First-principles data

Q: What does r²SCAN+rVV10 give for Cu₂InBSe₄ (#82)?
A: The atomic volume is 20 Å³ per atom.

Q: What does HSE give for kesterite Ag₂CdSnS₄?
A: The atomic volume is 25 Å³ per atom.

Task: estimate the HSE result for Ba2OI2 (Ibam).
Answer: atomic volume 37 Å³ per atom

Task: estimate the r²SCAN+rVV10 result for CuIn3Sb2Te2 (Cmm2).
Answer: atomic volume 32 Å³ per atom

Task: estimate the r²SCAN result for Hf₃Ti₂Ge₃ (#193).
Answer: atomic volume 18 Å³ per atom

Task: estimate the r²SCAN+U result for Ga₂VO₄ (#91).
Answer: atomic volume 10 Å³ per atom

Task: estimate the r²SCAN result for ZrPdCu (#107).
Answer: atomic volume 16 Å³ per atom

Q: What does r²SCAN+U give for BaVSi₂O₇ (#63)?
A: The atomic volume is 13 Å³ per atom.

Q: What does r²SCAN give for Zr₆N₅ (#12)?
A: The atomic volume is 13 Å³ per atom.

Q: What does r²SCAN+rVV10 give for MgRu15C64O64 (C2/m)?
A: The atomic volume is 15 Å³ per atom.

Task: estimate the HSE result for Sr₁₅CdSn₁₆O₄₈ (#121).
Answer: atomic volume 13 Å³ per atom

Q: What does r²SCAN+rVV10 give for Cd₁₂Zn₃GeSe₁₆ (#217)?
A: The atomic volume is 27 Å³ per atom.

Q: What does r²SCAN+rVV10 give for CoGa11Se30 (P1)?
A: The atomic volume is 25 Å³ per atom.

Q: What does r²SCAN give for cubic cobalt(II,III) oxide?
A: The atomic volume is 9 Å³ per atom.
In the lab, it shows a volume of 9.43 Å³/atom (296 K, diffraction).

Q: What does r²SCAN give for Nb3VSe6 (P6322)?
A: The atomic volume is 20 Å³ per atom.

Task: estimate the r²SCAN result for CrP (chromium phosphide) (#62).
Answer: atomic volume 14 Å³ per atom
When CrP (Pnma) is measured, the volume is 12.47 Å³/atom (diffraction).